{"formula": "inverse spinel MgGa2O4", "sg": "Imma", "xc": "r²SCAN", "shear modulus (Hill average) [GPa]": 101.3, "Young's modulus (Hill average) [GPa]": 259.4, "Poisson's ratio (Hill average)": 0.280, "longitudinal speed of sound in a polycrystal [km/s]": 7.872, "transverse speed of sound in a polycrystal [km/s]": 4.351}
{"formula": "GeTe", "sg": "Pnma", "xc": "rVV10", "shear modulus (Hill average) [GPa]": 22.29, "Young's modulus (Hill average) [GPa]": 52.65, "Poisson's ratio (Hill average)": 0.181, "measured": "GeTe (R3m): shear modulus 20 GPa (resonant ultrasound spectroscopy at room temperature), Young's modulus 50.9 GPa (resonant ultrasound spectroscopy at room temperature), Poisson's ratio 0.27 (resonant ultrasound spectroscopy at room temperature)"}
{"formula": "InBi2FeO6", "sg": "#146", "xc": "PET-OMat-S (machine-learned potential)", "shear modulus (Hill average) [GPa]": 39.56, "Young's modulus (Hill average) [GPa]": 104.8, "elastic constant C11 [GPa]": 190.2, "elastic constant C12 [GPa]": 112.8, "elastic constant C13 [GPa]": 51.94, "elastic constant C33 [GPa]": 125.6}
{"formula": "MnCoPtPd", "sg": "#25", "xc": "PET-OMat-S (machine-learned potential)", "shear modulus (Hill average) [GPa]": 72.53, "Young's modulus (Hill average) [GPa]": 186.2}
{"formula": "TiNbSi4", "sg": "#38", "xc": "PET-OMat-S (machine-learned potential)", "shear modulus (Hill average) [GPa]": 88.38, "Young's modulus (Hill average) [GPa]": 220.0}
{"formula": "Ga4P2AsSb", "sg": "#8", "xc": "GFN1-xTB (tight binding)", "shear modulus (Hill average) [GPa]": 31.21, "Young's modulus (Hill average) [GPa]": 80.23}
{"formula": "GeSi7", "sg": "Pm", "case": "on the lattice of PbSi7", "xc": "PET-OMAD-S (machine-learned potential)", "shear modulus (Hill average) [GPa]": 48.06, "Young's modulus (Hill average) [GPa]": 113.7, "Poisson's ratio (Hill average)": 0.182, "longitudinal speed of sound in a polycrystal [km/s]": 6.973, "transverse speed of sound in a polycrystal [km/s]": 4.347, "elastic Debye temperature [K]": 509.2}
{"formula": "CaBi2Pb", "sg": "#123", "case": "on the lattice of LaBi2Pb", "xc": "PET-OMat-S (machine-learned potential)", "shear modulus (Hill average) [GPa]": 8.89, "Young's modulus (Hill average) [GPa]": 24.70, "elastic constant C11 [GPa]": 44.15, "elastic constant C12 [GPa]": 35.25, "elastic constant C13 [GPa]": 31.76, "elastic constant C33 [GPa]": 50.34}
{"formula": "Na2TaBiO6", "sg": "#123", "xc": "MACE-MPA-0 (machine-learned potential)", "shear modulus (Hill average) [GPa]": 80.10, "Young's modulus (Hill average) [GPa]": 201.0, "elastic constant C11 [GPa]": 312.1, "elastic constant C12 [GPa]": 46.54, "elastic constant C13 [GPa]": 44.09, "elastic constant C33 [GPa]": 336.7}
{"formula": "Hf2Si2PI", "sg": "P4mm", "xc": "PET-OMAD-S (machine-learned potential)", "shear modulus (Hill average) [GPa]": 44.24, "Young's modulus (Hill average) [GPa]": 106.1, "elastic constant C11 [GPa]": 203.2, "elastic constant C12 [GPa]": 65.88, "elastic constant C13 [GPa]": 30.08, "elastic constant C33 [GPa]": 40.70}
{"formula": "RbZn2BO3Cl2", "sg": "R32", "xc": "SevenNet-0 (machine-learned potential)", "shear modulus (Hill average) [GPa]": 10.47, "Young's modulus (Hill average) [GPa]": 27.50, "elastic constant C11 [GPa]": 77.53, "elastic constant C12 [GPa]": 33.46, "elastic constant C13 [GPa]": 15.04, "elastic constant C33 [GPa]": 15.93}
{"formula": "Ba2ScNbO6", "sg": "#123", "xc": "PET-OMat-S (machine-learned potential)", "shear modulus (Hill average) [GPa]": 87.68, "Young's modulus (Hill average) [GPa]": 217.0, "elastic constant C11 [GPa]": 274.9, "elastic constant C12 [GPa]": 79.19, "elastic constant C13 [GPa]": 77.66, "elastic constant C33 [GPa]": 226.1}